Computed values

A neutral Pt vacancy defect in ThPt2Si2 (Immm, no. 71) (biaxial ε_∥ = -1.2% on (100), 25 atoms/cell) was studied in DFT (r2SCAN), where its density of electronic states g(E) within roughly 0.4 eV on either side of the Fermi level equals 0.432 states/eV per atom. the (110) anatase titanium dioxide surface (I4_1/amd, no. 141) (9.3-Å-thick slab) was studied in hybrid DFT (HSE06), where its computed band gap E_g equals 3.8 eV. When bulk TiO2 (anatase, I41/amd) is measured, the band gap is 3.2 eV.